Computed values

CsScS2 (space group R3m, no. 160), neutral S-site vacancy (VS) (site 2 of 2), 28-site supercell by PBE0 (remark: doubtful: the moment doesn't fit the electron count, so bands are partly filled on this k-mesh) → calculated width of the largest electronic gap close to EF 2.231 eV, calculated energy gap between occupied and unoccupied states 0.000 eV, net spin magnetisation per cell 1.25 μ_B, highest spin magnetic moment among all atomic sites 0.100 μ_B
In2GaN3 (space group P-4m2, no. 115), Sn incorporated on the In sublattice (SnIn) (site 3 of 3), 1-in-16 replacement by HSE06 → calculated width of the largest electronic gap close to EF 0.800 eV, calculated energy gap between occupied and unoccupied states 0.000 eV
Ca3V2O8 (space group C2/m, no. 12), Nb incorporated on the vanadium sublattice (Nb(V)), 1-in-8 replacement by HISS → calculated width of the largest electronic gap close to EF 6.038 eV, calculated energy gap between occupied and unoccupied states 6.038 eV; vs measured: undoped Ca3V2O8 (R3c): band gap 3.55 eV (powder, UV-vis diffuse reflectance)
MgAu2O4 (space group C2/c, no. 15) by DD-r²SCANH → calculated width of the largest electronic gap close to EF 3.035 eV, calculated energy gap between occupied and unoccupied states 3.035 eV